crystal & symmetry & case & functional & remark & result & observed \\
\hline
antiperovskite Ca₃SbN & - & +1% strain applied along the [110] axis & HSE06@PBE & - & computed smallest direct gap 1.314 eV & - \\
ordered Ga₀.₅Al₀.₅As & Pmn2₁ & - & PBEsol & - & transverse speed of sound in a polycrystal 2.987 km/s; elastic Debye temperature 348.6 K & - \\
SrLaAlO₄ & I4mm & - & LDA & - & computed band gap 2.98 eV & - \\
HFeO₂ & P1̄ & at 4 GPa & r²SCANh & - & largest spin moment on one atom 4.122 μB & HFeO2 (Pnma): ordered moment = 3.64 μB (for Fe, at 65 K, by neutron diffraction, on a powder) \\
Pb2SnZrS2O4 & I4/m & - & MACE-MPA-0 (machine-learned potential) & - & energy of formation -1.53 eV per atom & - \\
rock-salt NaBr & - & - & PBEsol+D3(BJ) & - & volume 24.6 Å³ per atom & volume = 26.64 Å³/atom (diffraction) \\
TiSiC2 & P3m1 & +3% biaxial strain in the (0001) plane, other dimensions held & PBEsol & - & mean electron mass 0.87 electron masses & - \\
AuAg2In & P-6m2 & - & PBE & doubtful & mean Fermi velocity 11.10 10⁵ m/s & - \\